First-principles data

- aluminum chloride in C2/m, nanosheet, 3 layers: TPSS theoretical electronic band gap 5.58 eV
- zinc blende aluminum phosphide: HSE06 theoretical electronic band gap 2.29 eV; vs observed: band gap 2.43 eV
- Ti3Co2PtGeSi2 in Amm2: PBE theoretical electronic band gap 0.00 eV
- InGa5Te6 in Cm: PBE0@PBE theoretical electronic band gap 1.55 eV
- hafnium niobium carbide (Hf4NbC5) in I4/mmm, (110)-oriented surface, 6.9 Å film: r2SCAN theoretical electronic band gap 0.00 eV
- indium monotelluride, slab model of the (001) surface, about 9 Å thick, with Cd for the outermost In: RPBE theoretical electronic band gap 0.00 eV
- FeGa intermetallic in Pm-3m, (110)-oriented surface, 8.1 Å film: r2SCAN theoretical electronic band gap 0.00 eV
- chromium(II) fluoride in P21/c, (001)-oriented surface, 11.8 Å film: r2SCAN theoretical electronic band gap 0.00 eV
- Cd5S4Te in R3m, (11-20) surface, 6.3 Å film: PBEsol theoretical electronic band gap 1.60 eV; vs observed: CdS0.8Te0.2 (alloy): optical gap 2.0 eV (film, direct allowed transition, Tauc plot)
- AlBAs2 in R3m, (11-20)-oriented surface, 7.4 Å film: PBE0@PBE theoretical electronic band gap 1.99 eV
- triarsenic acid in P-1, nanosheet, 2 layers: HSE06@PBE theoretical electronic band gap 5.11 eV
- cubic gallium nitride, (110)-oriented surface, 11.1 Å film: HSE06@PBE theoretical electronic band gap 2.79 eV; vs observed: bulk GaN (zincblende, F-43m): band gap 3.3 eV (extrapolated to 0 K)
- antimony telluride in Pnma: HSE06@PBE theoretical electronic band gap 0.68 eV; vs observed: Sb2Te3 (phase not stated): band gap 0.3 eV (thermal gap, slowly crystallized samples; zero gap also reported)
- Ta2BP, slab model of the (11-20) surface, about 8 Å thick (on the ordered crystal's own axes), with Ga for the outermost B: WC theoretical electronic band gap 0.00 eV
- BiCrS2Br2 in Pmm2: LDA theoretical electronic band gap 0.00 eV
- defect chalcopyrite cadmium indium selenide: HSE06@PBE theoretical electronic band gap 1.66 eV; vs observed: band gap 1.3 eV (β, indirect, absorption edge)
- germanium diselenide in Fdd2, (010)-oriented surface, 9.7 Å film: PBE+D3 theoretical electronic band gap 1.35 eV; vs observed: bulk GeSe2 (amorphous): optical gap 2.1 eV (298 K)
- fluorite cadmium fluoride, (111)-oriented surface, 15.9 Å film: PBE theoretical electronic band gap 2.98 eV; vs observed: bulk CdF2 (cubic fluorite, Fm-3m): band gap 8.0 eV
- lithium magnesium nitride in P42/mmc, (101)-oriented surface, 8.6 Å film: HSE06@PBE theoretical electronic band gap 2.15 eV; vs observed: bulk LiMgN (alloy, Fm-3m): band gap 3.2 eV (photoacoustic spectroscopy)
- yttrium scandium indium nitride (YScInN3) in Imm2: PBE theoretical electronic band gap 1.21 eV
- Y2GeSiO7 in Cm: HSE06@PBE theoretical electronic band gap 6.17 eV
- pyrite-type palladium diantimonide: rev-vdW-DF2 theoretical electronic band gap 0.00 eV; vs observed: band gap 0 eV (a metal, no gap)
- beta-LiPb, (110)-oriented surface, 22.7 Å film: r2SCAN theoretical electronic band gap 0.00 eV
- perovskite barium zirconium sulfide, (100)-oriented surface, 3.5 Å film: HSE06@PBE theoretical electronic band gap 1.95 eV; vs observed: bulk BaZrS3 (Pnma): band gap 1.94 eV (powder)
- FeB-type titanium monosilicide, (001)-oriented surface, 4.9 Å film: PBEsol theoretical electronic band gap 0.00 eV; vs observed: bulk TiSi (Pnma): band gap 0 eV (metallic, no gap)
- ordered GaTe0.5Se0.5 in P3m1: HSE06@PBE theoretical electronic band gap 0.74 eV; vs observed: GaTe0.5Se0.5 (alloy, monoclinic, C2/m): band gap 1.8 eV (nanostructure, photoluminescence)
- ordered PbSe0.5Te0.5 in R-3m, (11-20)-oriented surface, 9.0 Å film: PBEsol theoretical electronic band gap 0.89 eV; vs observed: bulk PbSe0.5Te0.5 (alloy, Fm-3m): band gap 0.3 eV (300 K, optical gap)
- In4Al4P4SbAs3 in R3m: HSE06@PBE theoretical electronic band gap 1.34 eV
- ordered GaAs0.25P0.75 in P-43m: GW (G₀W₀@PBE) theoretical electronic band gap 1.69 eV; vs observed: GaAs0.25P0.75 (alloy, F-43m): band gap 2.12 eV (300 K, indirect, single-crystal epitaxial film, optical measurement)
- SnPtS2Se2 in P2/m, sheet, 2 layers: PBE0@PBE theoretical electronic band gap 2.19 eV
- rutile germanium dioxide, (100)-oriented surface, 6.6 Å film: HSE06@PBE theoretical electronic band gap 3.92 eV; vs observed: bulk GeO2 (rutile, P42/mnm): band gap 4.68 eV
- MgAl5 intermetallic in C2/m, (010)-oriented surface, 5.8 Å film: PBEsol theoretical electronic band gap 0.00 eV